First-principles data

formula	space group	system	functional	remark	net magnetic moment μ [Bohr magnetons per atom]	experiment
CaCoSb₂	P4/nmm	-	LDA+SOC	-	0.14	-
Sc₆Ru₄FeCo	P4/mmm	+1% [100] uniaxial strain	optB88-vdW	-	0.09	-
Sc₂TiSbO₆	R3	-	DFT (PBEsol)	-	0.10	-
PtNi₆Au	P4/mmm	-1.5% (001) biaxial strain	DFT (PBEsol)	-	0.48	-
PtCo2	Fd-3m	spins parallel	DFT (PBEsol)	-	1.28	-
AgMnS₂	R3m	-	DFT (PBEsol)	-	0.52	-
Ni	Fm-3m	+0.75% uniaxial strain along [111]	DFT (r2SCAN)	-	0.72	unstrained Ni (Fm-3m): saturation moment per atom 0.616 μB
FeBr₂ (ferrous bromide)	C2/m	-	optB86b-vdW	not the ground state	0.00	FeBr2 (P-3m1): saturation moment per atom 1.416 μB (in a saturating field, 4.2 K, magnetization above the metamagnetic transition at 3.15 T)
Sr2RuFeO6	C2/m	-0.5% uniaxial strain along [100]	hybrid DFT (HSE06)	-	0.80	-
CrS (chromium monosulfide)	P6₃/mmc	-	HSE12s	not the ground state	1.77	-
L21 TiCo₂Al	-	-	PBEsol+SOC	-	0.24	saturation moment per atom 0.177 μB (L2_1)
CsTmS2	P63/mmc	-	DFT (r2SCAN)	-	0.50	-